DFT results

Calculations on γ-CuBr (F-43m, cubic) with r²SCAN yield a theoretical energy gap of 0.9 eV. In the lab, it shows a band gap of 3.08 eV (γ, cubic, direct, at low temperature).

Calculations on La2O2Te (I4/mmm, tetragonal) with HSE06+D3 yield a theoretical energy gap of 2.9 eV.

With G₀W₀@PBE, we obtain for HgBaSe2 (Pmc2_1, orthorhombic) (on the r2SCAN+rVV10 structure) a theoretical energy gap of 1.7 eV. As measured, it has a band gap of 1.56 eV (optical diffuse reflectance spectroscopy).

With B3LYP, we obtain for B2 CsBr a theoretical energy gap of 5.6 eV. Experiment gives it a band gap of 7.3 eV.

Calculations on willemite-type Zn2GeO4 (on the r2SCAN structure) with HLE17 yield a theoretical energy gap of 3.4 eV. Measurements on it find a band gap of 4.68 eV.

With optB88-vdW, we obtain for ulexite (NaCaB5O6(OH)6·5H2O) a theoretical energy gap of 5.2 eV.

Calculations on cubic SnRb2Br6 (on the r2SCAN+rVV10 structure) with evGW0 yield a theoretical energy gap of 3.8 eV.

With r²SCANh, we obtain for geikielite (MgTiO3) (R-3) a theoretical energy gap of 5.0 eV. In experiments on it, the band gap is 3.7 eV (298 K).